Calculated properties

Task: estimate the optB88-vdW result for GeSi11 in Cm (+3.6% biaxial strain in the (001) plane, other dimensions held).
Answer: theoretical electronic band gap 0.46 eV

Q: What does PBEsol give for BaAl$_2$B$_2$O$_7$ in No. 155 (+1.5% biaxial strain in the (0001) plane)?
A: The theoretical electronic band gap is 4.68 eV.
Measurements on unstrained BaAl2B2O7 (R32) find an optical gap of 6.19 eV.

Q: What does PBEsol give for WMoN2 in P-3m1 (-1% biaxial strain in the (10-10) plane)?
A: The theoretical electronic band gap is 0.00 eV.

Q: What does PBE+D3(BJ) give for trigonal Se (-4.5% uniaxial strain along [1-100])?
A: The theoretical electronic band gap is 0.33 eV.
In the lab, unstrained Se (P3121) shows a band gap of 1.8 eV (0 K).

Q: What does PBE+D3 give for ordered InP$_{0.875}$As$_{0.125}$ in No. 8?
A: The theoretical electronic band gap is 0.61 eV.

Task: estimate the PBEsol result for Bi4PO4Cl in C2/m (-3% biaxial strain in the (001) plane).
Answer: theoretical electronic band gap 0.24 eV

Q: What does PBEsol give for AlN (-0.5% uniaxial strain along [0001])?
A: The theoretical electronic band gap is 4.10 eV.
In experiments on unstrained AlN (wurtzite, P63mc), the band gap is 6.2 eV (300 K, direct).

Task: estimate the PBE result for Pt3Cd3In2 in Pmm2 (-1% uniaxial strain along [010]).
Answer: theoretical electronic band gap 0.00 eV

Task: estimate the r2SCAN result for Mo$_2$RuCo in No. 123.
Answer: theoretical electronic band gap 0.00 eV

Task: estimate the r2SCAN result for CSi2N4 in P21/m (+2% uniaxial strain along [010]).
Answer: theoretical electronic band gap 2.04 eV

Task: estimate the AM05 result for PbHf$_2$SiO$_8$ in No. 156 (on the lattice of PbGe2SiO8).
Answer: theoretical electronic band gap 0.75 eV

Q: What does PBE0@PBE give for Y3CdAlS7 in P63 (+0.75% biaxial strain in the (0001) plane)?
A: The theoretical electronic band gap is 4.02 eV.